[DFT-r2SCAN] rocksalt neodymium monophosphide: permittivity at 633 nm (ε1) = 6.9, permittivity at 633 nm (ε2) = 9.0
[DFT-r2SCAN] Ag₃AlSc₃Se₈ [R3̄m]: interband ε2 (0.5 eV) = 8.5, interband ε2 (0.75 eV) = 2.7, interband ε2 (1 eV) = 1.4, interband ε2 (1.25 eV) = 0.87, interband ε2 (1.5 eV) = 0.54, interband ε2 (2 eV) = 1.5
[r2SCAN+rVV10] AgHg₂I [R3m]: electron mass (in the ab plane) = 0.50 m_e, electron mass (along c) = 2.4 m_e
[DFT-HSE06] AgFe2GaTe4 [I-42m]: theoretical band gap = 1.93 eV
[DFT-r2SCAN] Hf2TaFe3 [P4/mmm]: resistivity times mean free path along worst axis = 18.6 ×10⁻¹⁶ Ω m²
[r2SCAN+rVV10] C₁₂H₄F₄I₂N₂ [P1̄]: volume = 13.7 Å³/atom [observed: volume 14.49 Å³/atom (150 K, diffraction)]
[DFT-r2SCAN] ZrNb2Ge2 [P4/mbm]: states at the Fermi level per eV per atom of its element (Zr 4d) = 0.38, states at the Fermi level per eV per atom of its element (Nb 4d) = 0.39, states at the Fermi level per eV per atom of its element (Ge 4s) = 0.003, states at the Fermi level per eV per atom of its element (Ge 4p) = 0.044
[r2SCAN+U] V(BF4)F [C2/c]: mean Bader basin volume (V) = 10.8 Å³, mean Bader basin volume (B) = 1.0 Å³, mean Bader basin volume (F) = 15.3 Å³
[r2SCAN+rVV10 shifted to the HSE06 gap] C12H12CrO6 [R3]: onset of direct absorption at 1 per μm = 4.41 eV, theoretical onset above band gap = 0.01 eV, onset of direct absorption at 10 per μm = 4.41 eV, direct absorption at 589 nm = 0.00 per μm, efficiency of an ideal solar cell 0.5 μm thick by direct absorption = 0.0 %
[DFT-r2SCAN] PdRhSn₂Sr [I4̄m2]: nearest neighbours (Pd–Sn) = 2.63 Å, nearest neighbours (Rh–Sn) = 2.63 Å, nearest neighbours (Sr–Sn) = 3.58 Å
[DFT-r2SCAN] CCoCuLa₂ [P4/mmm]: mean Bader charge (La) = 1.42 e, mean Bader charge (Co) = -0.24 e, mean Bader charge (Cu) = -1.08 e, mean Bader charge (C) = -1.53 e
[DFT-HSE06] CsNpSiS4 [P-1]: theoretical band gap = 3.16 eV